DFT (PBEsol) gives CoPdSi (#216) (remark: without LO-TO splitting) a top optical phonon of 381 cm-1.
CHGNet 0.3.0 (machine-learned potential) gives a two-dimensional crystal of ZnGeCl6 (remark: without LO-TO splitting) a top optical phonon of 293 cm-1.
PET-OMat-S+D3(BJ) (machine-learned potential) gives Ga3PAsSb (#8) (remark: without LO-TO splitting) a top optical phonon of 347 cm-1.
rigid-ion Morse (force field) predicts that B1 zinc oxide (biaxial ε∥ = -1%, (001) plane) (remark: without LO-TO splitting) has a top optical phonon of 371 cm-1. Measurements on ZnO (P63mc) find a highest zone-centre phonon of 552 cm⁻¹ (the silent B1 mode, at 10 K, by inelastic neutron scattering, on a single crystal).
PET-OMAD-S (machine-learned potential) predicts that TaNb4N5 (R-3m) (remark: without LO-TO splitting) has a top optical phonon of 606 cm-1.
SevenNet-l3i5 (machine-learned potential) predicts that Ba2SrTi3O9 (#164) (remark: without LO-TO splitting) has a top optical phonon of 733 cm-1.
GFN1-xTB (tight binding) gives 2H-WSe2 (P63/mmc) (-0.75% biaxial strain in the (0001) plane) (remark: without LO-TO splitting) a top optical phonon of 314 cm-1. In experiments on unstrained WSe2 (P63/mmc), the highest zone-centre phonon is 310 cm⁻¹ (resonant Raman scattering).
DFT (PBE) predicts that Heusler TiCo2Sn (#225) (remark: without LO-TO splitting) has a top optical phonon of 218 cm-1.
DFT (PBEsol) gives strontium hydride fluoride (SrHF) (#216) (remark: without LO-TO splitting) a top optical phonon of 831 cm-1.
DFT (PBE) predicts that AlGaN2 (#160) (remark: without LO-TO splitting) has a top optical phonon of 691 cm-1.
MACE-MPA-0 (machine-learned potential) predicts that Pb2Mg2SeTe3 (#47) (remark: without LO-TO splitting) has a top optical phonon of 191 cm-1.
MACE-MPA-0 (machine-learned potential) gives anti-K2NiF4-type Ca4As2O (-1% axial strain in the [001] direction) (remark: without LO-TO splitting) a top optical phonon of 395 cm-1.
PET-OMAD-S (machine-learned potential) predicts that Nb2Ta3C5 (#160) (remark: without LO-TO splitting) has a top optical phonon of 683 cm-1.
MEAM (force field) predicts that titanium aluminide (TiAl) (#187) (at p = 4 GPa) (remark: without LO-TO splitting) has a top optical phonon of 456 cm-1.
DFT (PBE) gives Ru2IrNi (#156) (remark: without LO-TO splitting) a top optical phonon of 262 cm-1.
MACE-MPA-0 (machine-learned potential) predicts that ZnB2ZrO6 (#148) (remark: without LO-TO splitting) has a top optical phonon of 1165 cm-1.